DFT results

HSE06 predicts that MoPtGa (Cmmm) (+1% uniaxial strain along [100]) (remark: doubtful: it relaxed to a cell whose proportions differ from the given one's by over 8%) has an average volume per atom of 15.2 A^3/atom. PBEsol predicts that Rb₄PtAs₂ (rubidium platinum arsenide) (R3̄m) (under 4.5 GPa) has an average volume per atom of 32.2 A^3/atom. SevenNet-l3i5+D3(BJ) (machine-learned potential) gives C₂₄H₁₀F₂₄N₁₀Rh₂ (P1̄) (under 0.5 GPa) an average volume per atom of 11.8 A^3/atom. Experiment gives C24H10F24N10Rh2 (P-1) at ambient pressure a volume of 12.58 Å³/atom (100 K, diffraction). r2SCAN+rVV10 gives V₂MoS₄Se₂ (P3m1) an average volume per atom of 19.3 A^3/atom. MACE-MPA-0 (machine-learned potential) predicts that Mn₃Zn₁₁ intermetallic (Immm) (-2% (001) biaxial strain) has an average volume per atom of 14.5 A^3/atom. r2SCAN+D3(BJ) predicts that YCu₂As₂Te₂O₄ (I4/mmm) has an average volume per atom of 16.0 A^3/atom. AM05 gives K2HfPoO6 (Fm-3m) an average volume per atom of 14.2 A^3/atom. PBEsol predicts that ordered ReCoPdGa₀.₅Al₀.₅ (P4̄m2) has an average volume per atom of 13.2 A^3/atom. HSE06 gives Ag2AlInS2Te2 (C2) an average volume per atom of 27.5 A^3/atom. r²SCAN predicts that HfMo6P4 (P-6m2) (at 6 GPa) has an average volume per atom of 14.4 A^3/atom. PBEsol gives Sr₃Cr₂N₈ (strontium chromium nitride) (R3̄m) an average volume per atom of 14.5 A^3/atom. PBEsol predicts that Co6N (P-31m) has an average volume per atom of 9.8 A^3/atom. LDA predicts that C4H3N3 (Pc) (+4.5% uniaxial strain along [001]) has an average volume per atom of 9.8 A^3/atom. In the lab, unstrained C4H3N3 (Pc) shows a volume of 10.74 Å³/atom (158 K, diffraction). PBEsol predicts that ordered Pd₂Al₁.₅Ga₁.₅ (P2/c) has an average volume per atom of 15.9 A^3/atom. HSE12s predicts that antiperovskite Ca₃SnO (Pm3̄m) has an average volume per atom of 22.5 A^3/atom. Experimentally, it has a volume of 22.59 Å³/atom (diffraction). rVV10 predicts that YBiTe (yttrium bismuth telluride) (P4/nmm) has an average volume per atom of 30.7 A^3/atom. PBEsol predicts that ordered Hf₀.₅Zr₀.₅TiCN (C2/m) has an average volume per atom of 10.9 A^3/atom. PBEsol gives Ti₆CuTe₂ (titanium copper telluride) (P6̄2m) an average volume per atom of 17.1 A^3/atom. PBEsol predicts that Cs₂LiRhF₆ (cesium lithium rhodium fluoride) (Fm3̄m) has an average volume per atom of 15.3 A^3/atom. PBEsol gives ordered In₀.₈Ga₀.₂P₀.₈As₀.₂ (I4̄m2) an average volume per atom of 24.8 A^3/atom. r²SCAN gives ordered Mg₀.₄Cd₀.₆Se₀.₂Te₀.₈ (I4mm) an average volume per atom of 26.5 A^3/atom. r²SCAN gives K₃MoO₄ (potassium molybdenum oxide) (I4̄3m) an average volume per atom of 18.2 A^3/atom. MACE-MPA-0+D3(BJ) (machine-learned potential) gives Al₆MoO₁₂ (aluminum molybdenum oxide) (R3̄) an average volume per atom of 9.1 A^3/atom. r²SCAN predicts that LiAlO2 (P63/mmc) has an average volume per atom of 9.7 A^3/atom. Measurements on LiAlO2 (P41212) find a volume of 10.43 Å³/atom (345 K, diffraction).